With r2SCAN, we obtain for the ruthenium cobalt nickel silicide RuCo2NiSi8 (C2/m) (+2% biaxial strain in the (100) plane) a lattice constant a of 12.56 Å, a lattice parameter b of 3.863 Å, a c-axis length of 6.771 Å, a density ρ of 5.161 g cm⁻³, a mean nearest-neighbour distance of 2.321 Å and a shortest Co–neighbor distance in the first coordination shell of 2.283 Å.
With PBEsol, we obtain for the gallium aluminum arsenide Ga2AlAs3 (Imm2) (+1% biaxial strain in the (001) plane) a lattice constant a of 4.053 Å, a lattice parameter b of 12.15 Å, a c-axis length of 5.607 Å, a density ρ of 4.706 g cm⁻³, a mean nearest-neighbour distance of 2.461 Å and a shortest Al–neighbor distance in the first coordination shell of 2.463 Å.
Calculations on the titanium tantalum oxide TiTaO4 (Cmmm) (-1% biaxial strain in the (100) plane) with PBEsol yield a lattice constant a of 6.642 Å, a lattice parameter b of 6.680 Å, a c-axis length of 2.954 Å, a density ρ of 7.420 g cm⁻³, a mean nearest-neighbour distance of 1.982 Å and a shortest Ti–neighbor distance in the first coordination shell of 1.975 Å.
With PBEsol, we obtain for the chromium iron nickel carbide Cr3Fe3Ni2C2 (P-4m2) (+1.6% uniaxial strain along [110]) (remark: doubtful) a lattice constant a of 3.743 Å, a c-axis length of 7.458 Å, a density ρ of 7.389 g cm⁻³, a mean nearest-neighbour distance of 2.011 Å, a shortest Ni–neighbor distance in the first coordination shell of 2.594 Å and a longest center-to-vertex distance in the Ni coordination polyhedron of 2.690 Å.
Calculations on the lithium bismuth niobium oxide Li2BiNbO6 (R-3) (at 2 GPa) with PBE yield a lattice constant a of 5.237 Å, a c-axis length of 14.38 Å, a density ρ of 6.006 g cm⁻³, a mean nearest-neighbour distance of 1.969 Å, a shortest Nb–neighbor distance in the first coordination shell of 1.990 Å and a longest center-to-vertex distance in the Nb coordination polyhedron of 1.990 Å.
With LDA, we obtain for the rubidium chromium oxide Rb2Cr2O7 (C2/c) (+1.5% uniaxial strain along [010]) a lattice constant a of 12.90 Å, a lattice parameter b of 7.427 Å, a c-axis length of 7.458 Å, a density ρ of 3.598 g cm⁻³, a mean nearest-neighbour distance of 1.836 Å and a shortest Rb–neighbor distance in the first coordination shell of 2.778 Å. In the lab, Rb2Cr2O7 (C2/c) shows a = 13.33, b = 7.55, c = 7.73 Å (X-ray diffraction, on the paper's own axes). In the lab, unstrained Rb2Cr2O7 (triclinic, P-1) shows a density of 3.25 g/cm³ (single crystal, X-ray density, X-ray diffraction).
With PBEsol, we obtain for ordered Hf0.2Zr0.4Ti0.4N (R3m) (+0.8% biaxial strain in the (0001) plane) a lattice constant a of 3.148 Å, a c-axis length of 37.89 Å, a density ρ of 8.066 g cm⁻³, a mean nearest-neighbour distance of 2.200 Å, a shortest Ti–neighbor distance in the first coordination shell of 2.141 Å and a longest center-to-vertex distance in the Ti coordination polyhedron of 2.192 Å.
With PBEsol, we obtain for Zr4Al2CN (P-3m1) a lattice constant a of 3.263 Å, a c-axis length of 14.35 Å, a density ρ of 5.581 g cm⁻³ and a mean nearest-neighbour distance of 2.444 Å.
With PBEsol, we obtain for Ce2CdHgO6 (R32) (+2.4% biaxial strain in the (11-20) plane) a lattice constant a of 5.901 Å, a c-axis length of 15.72 Å, a density ρ of 7.436 g cm⁻³, a mean nearest-neighbour distance of 2.180 Å, a shortest O–neighbor distance in the first coordination shell of 2.147 Å and a longest center-to-vertex distance in the O coordination polyhedron of 2.284 Å.
Calculations on Hf2ZrTiO8 (P-42m) (-2.4% biaxial strain in the (001) plane) with r2SCAN yield a lattice constant a of 4.918 Å, a c-axis length of 5.166 Å, a density ρ of 8.293 g cm⁻³, a mean nearest-neighbour distance of 1.969 Å, a shortest Zr–neighbor distance in the first coordination shell of 2.163 Å and a longest center-to-vertex distance in the Zr coordination polyhedron of 2.203 Å.
With r2SCAN, we obtain for Hf5Ga3 intermetallic (P6_3/mcm) (+1.2% biaxial strain in the (0001) plane) a lattice constant a of 8.038 Å, a c-axis length of 5.635 Å, a density ρ of 11.60 g cm⁻³, a mean nearest-neighbour distance of 2.768 Å, a shortest Ga–neighbor distance in the first coordination shell of 2.751 Å and a longest center-to-vertex distance in the Ga coordination polyhedron of 3.315 Å. When unstrained Hf5Ga3 (P63/mcm) is measured, a = 7.962, c = 5.677 Å (diffraction).
With PBE, we obtain for LaPdGa2 intermetallic (Cmmm) (-1% uniaxial strain along [001]) a lattice constant a of 4.345 Å, a lattice parameter b of 18.54 Å, a c-axis length of 4.293 Å, a density ρ of 7.394 g cm⁻³, a mean nearest-neighbour distance of 2.732 Å and a shortest Ga–neighbor distance in the first coordination shell of 2.523 Å.
Calculations on In1 Ni2 O6 Sb1 (R3) (-2% biaxial strain in the (0001) plane) with PBEsol yield a lattice constant a of 5.100 Å, a c-axis length of 14.31 Å, a density ρ of 6.955 g cm⁻³, a mean nearest-neighbour distance of 2.002 Å, a shortest In–neighbor distance in the first coordination shell of 2.104 Å and a longest center-to-vertex distance in the In coordination polyhedron of 2.253 Å. Experiment gives unstrained In1 Ni2 O6 Sb1 (ordered corundum derivative (Ni3TeO6 type), R3) a = 5.216, c = 14.014 Å (powder, hexagonal setting, quoted from earlier experiment).
Calculations on NbSiC2 (P3m1) (+1% uniaxial strain along [11-20]) with PBEsol yield a lattice constant a of 3.206 Å, a c-axis length of 21.68 Å, a density ρ of 4.961 g cm⁻³, a mean nearest-neighbour distance of 1.963 Å, a shortest C–neighbor distance in the first coordination shell of 1.895 Å and a longest center-to-vertex distance in the C coordination polyhedron of 2.163 Å.
Calculations on the lanthanum titanium aluminum oxide LaTiAl2O6 (I-42m) (at 1.5 GPa) with r2SCAN yield a lattice constant a of 5.167 Å, a c-axis length of 7.481 Å, a density ρ of 5.600 g cm⁻³, a mean nearest-neighbour distance of 1.969 Å and a mean Ti-site bond distance (CN = 4) of 2.123 Å.
With PBEsol, we obtain for B2 C1 Si1 Zn1 (Pmn2_1) (+1.2% uniaxial strain along [100]) a lattice constant a of 2.915 Å, a lattice parameter b of 10.88 Å, a c-axis length of 3.945 Å, a density ρ of 3.375 g cm⁻³, a mean nearest-neighbour distance of 1.838 Å and a shortest Si–neighbor distance in the first coordination shell of 2.062 Å.